Li₂PbS₂ [P3̄m1] was studied in an optimally tuned hybrid (PBE-based), where its tuned amount of Fock exchange in the short range equals 26.5 % and its position variance ⟨r²⟩ − ⟨r⟩² of the tuning Wannier function equals 3.29 Å².
Within DFT (r2SCAN), a (213̄0) slab of W₂Co₃Si Laves phase is found to have an E_surf of 3.03 J m-2.
Within DFT (r2SCAN), interstitial Li in BaVF7 [Pa-3] is found to have a binding energy of an extra lithium atom to the host lattice of 3.80 eV, a voltage on addition of one Li atom of 3.80 V, a volume change on inserting one Li atom of 24.9 Å³ and a change in total magnetic moment of the cell on adding one Li atom of 1 Bohr magnetons.
In₂VO₄(AsO₄) [Pmma] was studied in hybrid DFT (HSE06), where its calculated smallest direct band-gap energy E_g,dir equals 4.10 eV.
Within DFT (r2SCAN), the (110) surface of Co2TiGa [Fm-3m] is found to have an E_surf of 2.30 J m-2.
Within DFT (r2SCAN), La₂MnHfW₆O₂₄ [P1] is found to have a V/N of 13.8 Å³ per atom.
Within DFT (r2SCAN), Sc₃CSe₂ [P3̄m1] is found to have an incompressibility of 105 GPa.
Ti4Nb2N7 [P-3m1] was studied in DFT (r2SCAN), where its incompressibility equals 298 GPa.
Within DFT (r2SCAN), Ta₄WC₄ [P4/nmm] is found to have a net magnetization of 0.00 μ_B/atom.
A (110) slab of CoNi₃Si₈ [Pm3̄m] (ISPIN = 1) was studied in DFT (r2SCAN), where its E_surf equals 1.51 J m-2.
ScHfGe [P4/nmm] was studied in DFT (r2SCAN), where its incompressibility equals 101 GPa.
NaSr₃Ti₄O₁₂ [Im3̄m] was studied in DFT (r2SCAN), where its V/N equals 11.8 Å³ per atom.
CsAg₂I₃ [P4̄m2] was studied in r²SCAN+rVV10, where its incompressibility equals 23 GPa.
Within DFT (r2SCAN), LiInO₂ (lithium indium oxide) [R3̄m] is found to have a crystallographic density D_x of 5.86 g/cm^3, an energy relative to competing phases of 19 meV per atom and a cohesive energy of 4.35 eV atom⁻¹.
RbSc₃O₅ [R32] was studied in DFT (r2SCAN), where its V/N equals 13.6 Å³ per atom.
Within DFT (r2SCAN), PbTa₂O₆ (lead metatantalate) [P3̄1m] is found to have an E_f of -2.74 eV atom⁻¹.
Within DFT (r2SCAN), La₃Bi₅O₁₂ [C2/m] is found to have a V/N of 18.0 Å³ per atom.
Mg₇Be₁₆Sb₂Te₂₃ [P1] was studied in HSEsol, where its E_f equals -0.53 eV atom⁻¹.
Within r²SCAN+rVV10, a (210) slab of KMoO₃ [Pm3̄m] is found to have an E_surf of 1.39 J m-2.
The (111) surface of La3Si2O [C2/c] was studied in DFT (r2SCAN), where its E_surf equals 0.77 J m-2.
Ti₃Ta₁₈Nb₃Hg₅Cd [Cmm2] was studied in DFT (r2SCAN), where its site magnetic moment (max.) equals 0.86 Bohr magnetons, its μ_0M_s equals 0.00 T, its spin polarization ratio at the Fermi energy (absolute value) equals 0.00 % and its magnetic energy difference ΔE = E_other − E_FM (lowest-energy other order) equals -7 meV per magnetic atom.
Cs2Ba4Sc20Hf2Ge6N17 [I4/mmm] was studied in DFT (r2SCAN), where its E_f equals -1.61 eV atom⁻¹.
Ca2BiVO6 [Cmc21] was studied in hybrid DFT (HSE06), where its E_f equals -2.54 eV atom⁻¹.
Ni34PdPt4AuSnGe38B [Cm] was studied in DFT (r2SCAN), where its net magnetization equals 0.00 μ_B/atom.
Within DFT (r2SCAN), LaInO₃ (lanthanum indate) [R3c] is found to have a V/N of 14.3 Å³ per atom. When LaInO3 (Pnma) is measured, the volume is 13.97 Å³/atom (295 K, diffraction).
Ir₄Si [Cmmm] was studied in DFT (r2SCAN), where its calculated energy band gap equals 0.00 eV.
Ac₃SnS₂ [Pmma] was studied in DFT (r2SCAN), where its incompressibility equals 59 GPa.
Within hybrid DFT (HSE06), LiCu3Ge2O6 [C2/m] is found to have a net magnetization of 0.00 μ_B/atom.
Within DFT (r2SCAN), TiWBi [P4/nmm] is found to have a crystallographic density D_x of 11.51 g/cm^3, an energy relative to competing phases of 98 meV per atom, a cohesive energy of 5.05 eV atom⁻¹ and an electronic DOS g(E_F) of 0.68 per eV per atom.
Within DFT (r2SCAN), Pd₂FeGa [I4/mmm] is found to have a shear modulus of elasticity of 38 GPa and an elastic modulus of 107 GPa.
The (110) surface of Co2TiGe [Fm-3m] (slab: large) was studied in DFT (r2SCAN), where its r²SCAN adsorption energy of H equals -0.97 eV, its *CH₃ adsorption energy ΔE from r2SCAN equals -0.02 eV and its atomic hydrogen adsorption energy minus CH₃ adsorption energy from the r²SCAN meta-GGA equals -0.95 eV.
Within DFT (r2SCAN), HfTiPbN [P6̄m2] is found to have an incompressibility of 131 GPa.